Computed values

In the lab, unstrained NiFe (alloy, Fm-3m) shows an ordered moment of 2.6 μB (for Fe, neutron diffuse scattering). With DFT-LDA, we obtain for L10 NiFe (P4/mmm) (-2.4% biaxial strain in the (001) plane) a density of states within about 0.2 eV of the Fermi energy of 0.811 states/eV per atom, an average Fermi velocity of 3.787 10⁵ m/s, a near-E_F spin polarization of -8.78 % and a largest atomic spin magnetic moment of 2.293 Bohr magnetons.
In the lab, unstrained InAs (F-43m) shows a volume of 27.79 Å³/atom (diffraction). With DFT (PBE), we obtain for zincblende InAs (+1.5% uniaxial strain along [111]) a cell volume per atom of 30.1 Å³/atom.